monoclinic SrPb$_2$Te$_2$Se in C2, no. 5 / r²SCAN / energy of formation -1.07 eV per atom
tetragonal TiNb$_2$WCo$_2$ in I4mm, no. 107 / SevenNet-0 (machine-learned potential) / energy of formation -0.17 eV per atom
monoclinic Cd$_3$S$_2$Se in C2/c, no. 15 / MS0 (remark: doubtful: it includes the strain energy of another functional's geometry) / energy of formation -0.49 eV per atom
Ti2V2CN3 in R-3m / MACE-MPA-0 (machine-learned potential) / energy of formation -1.19 eV per atom
Zn2In2La2TeSe5 in Pm, No. 6 / HSE06 / energy of formation -1.20 eV per atom
cubic Ba$_2$IrO$_6$ in Fm-3m, no. 225 / MACE-MPA-0 (machine-learned potential) / energy of formation -1.73 eV per atom
tetragonal BeHg$_4$Te$_5$ in I-4, no. 82 / SevenNet-l3i5 (machine-learned potential) / energy of formation -0.21 eV per atom
orthorhombic BaScAuTe$_3$ in Cmcm, no. 63 / HSE06 (remark: doubtful: it includes the strain energy of another functional's geometry) / energy of formation -1.31 eV per atom
rhombohedral BiAsSe$_3$ in R3m, no. 160 / r2SCAN+rVV10 / energy of formation -0.23 eV per atom
CoAu5 in P4/mmm / r²SCAN / energy of formation 0.06 eV per atom
monoclinic Ag$_3$PtAlGa in Pm, no. 6 / HSE06 (remark: doubtful: it includes the strain energy of another functional's geometry) / energy of formation -0.28 eV per atom
rhombohedral lanthanum manganese oxide / PBEsol / energy of formation -2.69 eV per atom [lab value: LaMnO3 (Pnma): formation enthalpy = -1425 kJ/mol (298.15 K, experimental standard enthalpy)]